Calculated properties

vdW-DF-C09 gives AlSb (F-43m) a volume of 30 Å³/atom. Experiment gives it a volume of 28.86 Å³/atom (diffraction).
r2SCAN+D3(BJ) gives rock-salt NaF (Fm-3m) (+2% uniaxial strain along [111]) a volume of 12 Å³/atom. Experiment gives unstrained NaF (Fm-3m) a volume of 12.49 Å³/atom (341 K, diffraction).
SevenNet-0 (machine-learned potential) predicts that CuTaW2 (P4mm) has a volume of 15 Å³/atom.
r2SCAN meta-GGA predicts that magnesite (magnesium carbonate) has a volume of 9 Å³/atom. In the lab, MgCO3 (R-3c) shows a volume of 9.32 Å³/atom (diffraction).
DFT (PBE) predicts that thiogallate-type cadmium aluminum sulfide has a volume of 23 Å³/atom. In experiments on it, the volume is 22.82 Å³/atom (diffraction).
DFT-LDA gives α-diplatinum silicide a volume of 15 Å³/atom. Experimentally, it has a volume of 15.49 Å³/atom (diffraction).
PET-OMat-S (machine-learned potential) gives wurtzite ZnS (P63mc) (+1.6% biaxial strain in the (0001) plane) a volume of 21 Å³/atom. Measurements on unstrained ZnS (P63mc) find a volume of 19.81 Å³/atom (diffraction).
DFT (PBE) predicts that zirconium orthosilicate (I41/amd) has a volume of 11 Å³/atom. When it is measured, the volume is 10.90 Å³/atom (diffraction).
PET-MAD-S 1.6+D3(BJ) (machine-learned potential) predicts that Al2NP (R3m) (-0.8% biaxial strain in the (0001) plane) has a volume of 15 Å³/atom.
PET-OMAD-S (machine-learned potential) predicts that ordered In0.5Al0.5N (R3m) has a volume of 13 Å³/atom.
optB88-vdW gives L12 Pt3Sn (Pm-3m) a volume of 17 Å³/atom. Experiment gives Pt3Sn (Pm-3m) a volume of 16.00 Å³/atom (diffraction).
r2SCAN meta-GGA gives MgPb2S2Se (I4/mmm) a volume of 25 Å³/atom.
DFT (PBEsol) predicts that ordered HgS0.5Te0.5 (P3m1) has a volume of 30 Å³/atom.
RPBE gives β-brass (CuZn) (Pm-3m) (at 12 GPa) a volume of 12 Å³/atom. When CuZn (Pm-3m) at ambient pressure is measured, the volume is 12.77 Å³/atom (diffraction).
r2SCAN meta-GGA predicts that rock-salt CaS (Fm-3m) (at 4 GPa) has a volume of 22 Å³/atom. In the lab, CaS (Fm-3m) at ambient pressure shows a volume of 23.03 Å³/atom (diffraction).
MACE-MPA-0 (machine-learned potential) gives NaRhO2 (R-3m) a volume of 14 Å³/atom.